r2SCAN+rVV10 run on monoclinic CsLa2CuSe6 (space group C2/c, #15) finished: calculated least direct gap = 0.84 eV
r2SCAN+U run on Sr5Mn3As2F10 (space group Cm) finished: density = 4.48 g/cm³
PBE run on orthorhombic CrN (space group Pmmn, #59) finished: formation energy = -0.47 eV/atom; vs observed: CrN (Fm-3m): formation enthalpy = -121 kJ/mol (298 K)
r2SCAN run on orthorhombic Ca2MnO4 (space group Cmce, #64) finished: density = 4.12 g/cm³, energy above competing phases = -14 meV/atom, cohesive energy = 5.50 eV/atom; vs observed: Ca2MnO4 (K2NiF4 type, I4/mmm): density = 4.067 g/cm³ (powder, 298 K, from measured lattice constants, X-ray density)
r2SCAN+rVV10 run on rhombohedral Ta2CCl2 (space group R-3m, #166), no spin finished: formation energy = -1.14 eV/atom
PBE run on double perovskite Ba2CoMoO6 finished: largest atomic moment = 2.52 μB, magnetisation = 0.00 T, size of the spin polarisation at Fermi level = 0.0 %, lead of parallel spins over the best other order = -12 meV per magnetic atom; vs observed: ordered moment = 2 μB (for Co, 4 K, neutron diffraction)
r2SCAN+rVV10 run on SrPb4Te5 (space group I4/mmm) finished: formation energy = -0.79 eV/atom
r2SCAN run on monoclinic Pb2P2Se6 (space group P21/c, #14) finished: formation energy = -0.42 eV/atom
r2SCAN run on trigonal Y2MgNi3Sb3 (space group P3m1, #156) finished: formation energy = -0.77 eV/atom
PBE run on trigonal TaBeBC (space group P-3m1, #164) finished: net magnetic moment = 0.00 μB/atom
a test of r2SCAN+U's magnetic order (no splitting calculated) run on Cd2Ga3CrO8 (space group R-3m) finished: mean altermagnetic splitting in HSE06 = 0.000 eV
r2SCAN run on orthorhombic Cs2LiOsO6 (space group Fmm2, #42) finished: calculated least direct gap = 1.51 eV
HSEsol run on orthorhombic K2HgSnAs2 (space group Ibam, #72) finished: calculated band gap = 0.00 eV
HSE06 run on orthorhombic CuCrO4 (space group Cmcm, #63) finished: calculated least direct gap = 3.12 eV
r2SCAN run on orthorhombic TlSr3Fe2O8 (space group Pmm2, #25) finished: formation energy = -2.18 eV/atom
r2SCANh run on half-Heusler LiCaP finished: calculated band gap = 2.72 eV
PBE run on LuBO3 (space group Cm) finished: calculated least direct gap = 5.28 eV
PBE run on rhombohedral Mn2Fe3ZnGe2 (space group R3m, #160) finished: density = 8.23 g/cm³, energy above competing phases = 135 meV/atom, cohesive energy = 3.85 eV/atom, states at Fermi level = 0.74 per eV per atom
HSE06 run on tetragonal EuBeF4 (space group I41/a, #88) finished: band gap by HSE06 = 3.88 eV
PBEsol run on tetragonal TaNbN2 (space group I-42m, #121) finished: density = 11.94 g/cm³, states at Fermi level = 0.37 per eV per atom
HSE06 run on trigonal K2AuBi (space group P-3m1, #164) finished: calculated band gap = 0.00 eV
PBE run on Sc6NiSi3 (space group Amm2) finished: volume = 19.1 Å³/atom
r2SCAN run on hexagonal close-packed Re finished: density = 21.04 g/cm³, energy above competing phases = 0 meV/atom, cohesive energy = 7.54 eV/atom, states at Fermi level = 0.71 per eV per atom; vs observed: density = 21.02 g/cm³ (given as specific gravity), cohesive energy = 774 kJ/mol (sublimation enthalpy to atoms)
r2SCAN+rVV10 run on orthorhombic CF2 (space group Pnma, #62) finished: formation energy = -1.51 eV/atom
HSE06 run on yavapaiite-type BaGe(PO4)2 finished: calculated band gap = 6.55 eV
r2SCAN run on monoclinic CsAuSb (space group C2/m, #12) finished: density = 6.91 g/cm³, cohesive energy = 2.76 eV/atom
r2SCAN run on monoclinic KAu2F7 (space group C2/c, #15) finished: volume = 16.9 Å³/atom
r2SCAN run on tetragonal CuGaBr4 (space group P-42c, #112) finished: calculated band gap = 1.72 eV
PBE run on cubic TiNb (space group Fd-3m, #227) finished: net magnetic moment = 0.35 μB/atom
PBE run on trigonal GdMnBr (space group P-3m1, #164) finished: largest atomic moment = 6.99 μB, magnetisation = 0.00 T, size of the spin polarisation at Fermi level = 0.0 %, lead of parallel spins over the best other order = -2 meV per magnetic atom
HSE06 run on monoclinic K2Cu2GeS4 (space group P2/c, #13) finished: calculated band gap = 2.66 eV; vs observed: K2Cu2GeS4 (monoclinic): band gap = 2.3 eV (single crystal)
r2SCAN+rVV10 run on monoclinic TlCuHfTe3 (space group P21/m, #11) finished: shear modulus = 16 GPa, Young's modulus = 42 GPa